{"formula": "IrMoO6", "sg": "P21/c", "xc": "r2SCAN", "calculated E_g [eV]": 0.0}
{"formula": "Mg2Ir6B", "sg": "Fm-3m, #225", "xc": "r2SCAN", "calculated E_g [eV]": 0.0}
{"formula": "RbNdTe4", "sg": "P4/nbm, #125", "xc": "HSE06", "remark": "4f levels left out", "calculated E_g [eV]": 0.8}
{"formula": "CuCd2AlS4", "sg": "I-4", "xc": "DD-RSH-CAM with spin-orbit coupling", "calculated E_g [eV]": 3.0}
{"formula": "Y4BSe3", "sg": "R-3m, #166", "xc": "r²SCAN+rVV10", "calculated E_g [eV]": 0.0}
{"formula": "SrZn2O3", "sg": "Cmc2_1, #36", "xc": "HSE06", "calculated E_g [eV]": 3.3}
{"formula": "Rb2MgGeTe4", "sg": "I-42m, #121", "xc": "HSE06", "calculated E_g [eV]": 1.6}
{"formula": "LuAP (LuAlO3)", "sg": "Pnma, #62", "xc": "HSE06", "calculated E_g [eV]": 7.8}
{"formula": "Ir3Si5", "sg": "P21/c", "xc": "HSE06", "calculated E_g [eV]": 1.5, "measured": "band gap = 1.2 eV (monoclinic, 300 K, indirect)"}
{"formula": "La5SbTe4", "sg": "I4/m, #87", "xc": "r²SCAN+rVV10", "calculated E_g [eV]": 0.0}
{"formula": "Ba3GaN3", "sg": "P6_3/m, #176", "xc": "HSE06", "calculated E_g [eV]": 1.2}
{"formula": "Cd5OS4", "sg": "I-4m2, #119", "xc": "DD-r²SCANH with spin-orbit coupling", "calculated E_g [eV]": 2.2}
{"formula": "Ca2ZrF8", "sg": "I-42m, #121", "xc": "HSE06", "calculated E_g [eV]": 8.9}
{"formula": "MgCrF6", "sg": "R-3, #148", "xc": "r2SCAN", "calculated E_g [eV]": 0.7}
{"formula": "beta-magnesium arsenide", "xc": "HSE06", "calculated E_g [eV]": 1.5, "measured": "Mg3As2 (cubic, Ia-3): band gap = 2.6 eV"}
{"formula": "defect chalcopyrite zinc gallium telluride", "xc": "QSGW", "calculated E_g [eV]": 2.3, "measured": "band gap = 1.35 eV (defect chalcopyrite, 298 K, structure assignment uncertain)"}
{"formula": "YNiIn2", "sg": "Cmcm, #63", "xc": "r2SCAN", "calculated E_g [eV]": 0.0}
{"formula": "Hf2Ti3C4", "sg": "C2/m", "xc": "r2SCAN", "calculated E_g [eV]": 0.0}
{"formula": "TlAsO2", "sg": "Pca2_1, #29", "xc": "DD-r²SCANH with spin-orbit coupling", "calculated E_g [eV]": 3.7}
{"formula": "SrGa2Te4", "sg": "Cccm, #66", "xc": "G0W0 with spin-orbit coupling", "calculated E_g [eV]": 1.2, "measured": "SrGa2Te4 (I4/mcm): band gap = 0.93 eV (powder, 295 K, diffuse reflectance)"}
{"formula": "AgAuF4", "sg": "I4/mcm", "xc": "PBE0", "calculated E_g [eV]": 4.2}
{"formula": "orthorhombic gadolinium manganite", "xc": "r2SCAN", "calculated E_g [eV]": 0.2, "measured": "band gap = 1.2 eV (UV-visible absorption)"}
{"formula": "CsAsCl4", "sg": "Pbcm, #57", "xc": "r2SCAN", "calculated E_g [eV]": 3.5}
{"formula": "Bi2ScS4Br", "sg": "P2_1/m, #11", "xc": "HSE06", "calculated E_g [eV]": 2.6}
{"formula": "pyrochlore Hg2Nb2O7", "xc": "HSE06", "calculated E_g [eV]": 2.0, "measured": "band gap = 1.8 eV (n-type electrode)"}
{"formula": "TiGeSb", "sg": "P4/nmm, #129", "xc": "r²SCAN+rVV10", "calculated E_g [eV]": 0.0}
{"formula": "chalcopyrite-type zinc germanium phosphide", "xc": "HSE06", "calculated E_g [eV]": 1.9, "measured": "band gap = 2.2 eV (chalcopyrite, 0 K, direct)"}
{"formula": "tungsten tetrachloride (WCl4)", "sg": "C2/m, #12", "xc": "HSE06", "calculated E_g [eV]": 1.1}
{"formula": "Pd6Si", "sg": "Cmcm, #63", "xc": "r2SCAN", "calculated E_g [eV]": 0.0}
{"formula": "SrYCuS3", "sg": "Pnma, #62", "xc": "r²SCAN+rVV10", "calculated E_g [eV]": 1.5}
{"formula": "MgGe(BO3)2", "sg": "R-3, #148", "xc": "HSE06", "calculated E_g [eV]": 6.7}
{"formula": "rhombohedral LaGaO3", "sg": "R-3c", "xc": "HSE06", "calculated E_g [eV]": 5.5, "measured": "LaGaO3 (Pnma): band gap = 4.4 eV"}